Simulation summary

Crystal & Space group & System & Theory & Remark & Mean atomic volume [Å3/atom] & expt. \\
\hline
Cd$_{3}$SSe$_{2}$ & Immm & - & DFT-LDA & - & 21 & - \\
aluminum oxide (Al$_{3}$O$_{4}$) & Imma & - & MACE-MPA-0 (machine-learned potential) & doubtful: it relaxed to a cell whose proportions differ from the given one's by over 8% & 10 & - \\
tungsten molybdenum nitride (WMoN$_{2}$) & Pmm2 & -0.75% strain applied along the [010] axis & SevenNet-l3i5 (machine-learned potential) & - & 10 & - \\
HfTi2Nb2N5 & R3m & +2% uniaxial strain along [0001] & DFT (PBE) & - & 11 & - \\
GaSe & P-6m2 & - & PBE+D3(BJ) & - & 24 & volume 24.14 Å³/atom (diffraction) \\
NaTiSi$_{2}$O$_{6}$ pyroxene & C2/c & - & DFT (PBE) & - & 11 & volume 10.93 Å³/atom (240 K, diffraction) \\
LaErPAs & R3m & - & DFT (PBE) & - & 26 & - \\
intermetallic TiNbCo$_{6}$ & P4/mmm & biaxially strained by -0.75% in the (001) plane & DFT (r2SCAN) & - & 11 & - \\
CuAu-ordered GaAlN$_{2}$ & P-4m2 & biaxially strained by +2% in the (001) plane & SCAN & - & 11 & - \\
mercury zinc sulfide (HgZnS$_{2}$) & P3m1 & biaxially strained by -1% in the (11-20) plane & PET-OMat-S (machine-learned potential) & - & 23 & - \\
strontium lead fluoride (SrPbF$_{4}$) & P4/nmm & - & PET-MAD-S 1.6+D3(BJ) (machine-learned potential) & - & 16 & - \\
InGaPSb & P3m1 & - & DFT (PBEsol) & - & 27 & - \\
C15 NbCr2 & Fd-3m & +1% biaxial strain in the (001) plane & DFT (PBE) & - & 14 & unstrained NbCr2 (Fd-3m): volume 14.13 Å³/atom (diffraction) \\
NbSSe & P-3m1 & - & GFN1-xTB (tight binding) & - & 17 & - \\
Mg$_{2}$SSe & P-4m2 & biaxially strained by +2.4% in the (001) plane & DFT (r2SCAN) & - & 25 & - \\
B2 ScRu & Pm-3m & under 16 GPa & MACE-MPA-0 (machine-learned potential) & - & 15 & ScRu (Pm-3m) at ambient pressure: volume 16.43 Å³/atom (diffraction) \\
CoAl2 & P-3m1 & - & DFT (PBEsol) & - & 13 & - \\
niobium phosphide & Fm-3m & - & PET-OMAD-S (machine-learned potential) & - & 16 & - \\
magnesium gallium lead oxide (MgGa$_{2}$PbO$_{6}$) & R-3 & under 3 GPa & PET-OMat-S (machine-learned potential) & - & 12 & - \\
zirconium titanate & Pc & - & PET-OMAD-S (machine-learned potential) & - & 11 & - \\
Pb4SnS4Se & R3m & - & DFT (PBE) & - & 27 & - \\
Si5C4Ge & R3m & - & DFT (PBEsol) & - & 12 & - \\
β-Ti$_{3}$Au & Pm-3n & biaxially strained by +0.8% in the (001) plane & EAM (force field) & - & 19 & unstrained Ti3Au (Pm-3n): volume 16.54 Å³/atom (diffraction) \\
Al$_{6}$P$_{5}$N & P31m & biaxially strained by +2.4% in the (0001) plane & DFT (PBEsol) & - & 19 & - \\
titanium vanadium oxide (TiVO$_{4}$) & I-4m2 & biaxially strained by +2.4% in the (110) plane & DFT (PBEsol) & - & 11 & - \\
gallium aluminum antimonide (GaAl$_{2}$Sb$_{3}$) & I-4m2 & - & DFT-LDA & - & 28 & - \\
Ti$_{4}$C$_{3}$N & Pm-3m & - & DFT-LDA & - & 9 & - \\
strontium lead zirconium oxide (SrPbZr$_{2}$O$_{6}$) & Pmm2 & - & DFT (PBE) & - & 15 & - \\
Bi5SbSe6 & P3m1 & - & GFN1-xTB (tight binding) & - & 26 & - \\
anatase titanium dioxide & I4$_{1}$/amd & biaxially strained by -1.5% in the (001) plane & Buckingham (force field) & - & 11 & unstrained TiO2 (I41/amd): volume 12.01 Å³/atom (diffraction) \\
Cd2STe & R3m & - & DFT-LDA & - & 29 & - \\
NaCuO & I4/mmm & -1.2% biaxial strain in the (001) plane & DFT (PBE) & - & 15 & unstrained NaCuO (I4/mmm): volume 15.27 Å³/atom (diffraction) \\